Simulation summary

tetragonal Ca$_{2}$Ag$_{2}$CoO$_{2}$S$_{2}$ in No. 139 | HSE06 (remark: doubtful) | maximum spin magnetic moment on a single atom: 2.619 Bohr magnetons
tetragonal ordered Sr$_{0.5}$Ca$_{2.5}$Mg$_{2}$ in No. 123 | r2SCAN | average DOS within approximately ±0.4 eV of the Fermi level: 0.888 states/eV per atom
Rb$_{2}$NaMnF$_{6}$, (100)-oriented film, about 12 Å thick, with Cl for the outermost F | HSE12 | calculated VBM–CBM gap: 2.60 eV
monoclinic CaNi$_{3}$Sb$_{2}$ in No. 12, (100) surface, 7.1 Å film | HSE06 | work function φ: 4.22 eV
tetragonal iron hemiboride in No. 140 | SOGGA | average DOS within approximately ±0.4 eV of the Fermi level: 0.865 states/eV per atom | spin polarisation in the vicinity of the Fermi level: -6.45 % | maximum spin magnetic moment on a single atom: 1.695 Bohr magnetons [measured: ordered moment 1.9 μB (tetragonal CuAl2-type, for Fe)]
WCrB in Immm | BLYP | calculated VBM–CBM gap: 0.00 eV
Ca6Zn5Ga in Cmmm | HISS | calculated VBM–CBM gap: 0.00 eV
tetragonal MnCoNi$_{2}$ in No. 123, vanadium-for-Mn substitution, 1 in 8 | r²SCAN+rVV10 (remark: doubtful: it includes the strain energy of another functional's geometry) | substitution energy E$_{sub}$: 0.23 eV
tetragonal Hf$_{2}$CrSi$_{2}$ in No. 127, (100) surface, 12.8 Å film | r2SCAN (remark: doubtful: it includes the strain energy of another functional's geometry) | surface energy γ: 2.21 J/m^2
Pb4SSe2Te in R3m, (11-20) surface, 10.8 Å film | optPBE-vdW (remark: doubtful: it includes the strain energy of another functional's geometry) | surface energy γ: 0.50 J/m^2
trigonal Hf$_{2}$NiCu$_{3}$Ga$_{2}$ in No. 156, (11-20) surface, 8.2 Å film | PBEsol | average DOS within approximately ±0.2 eV of the Fermi level: 0.746 states/eV per atom
trigonal NiPt$_{7}$Sn$_{8}$ in No. 164 | PET-OMat-S (machine-learned potential) | average volume per atom: 20.4 Å^3/atom
L12 Pt$_{3}$Sn, $\mathrm{Co_{Pt}}$ center, 1 in 24 | HSE06 | average DOS within approximately ±0.4 eV of the Fermi level: 0.215 states/eV per atom | spin polarisation in the vicinity of the Fermi level: -17.09 % | maximum spin magnetic moment on a single atom: 2.430 Bohr magnetons
trigonal Bi$_{4}$Sb$_{2}$SeTe$_{8}$ in No. 156 | r²SCAN+D3(BJ) | a: 4.330 angstrom | c-axis lattice parameter: 30.91 angstrom
monoclinic Pt$_{5}$Ge in No. 12, (110) surface, 13.4 Å film | r²SCAN+SOC | work function φ: 5.39 eV
tetragonal Zn$_{2}$AlTe$_{4}$ in No. 111, $\mathrm{Mn_{Zn}}$ center, 1 in 8 | LDA | average DOS within approximately ±0.4 eV of the Fermi level: 0.457 states/eV per atom | spin polarisation in the vicinity of the Fermi level: 19.40 % | total magnetic moment per cell: 2.559 Bohr magnetons | maximum spin magnetic moment on a single atom: 3.874 Bohr magnetons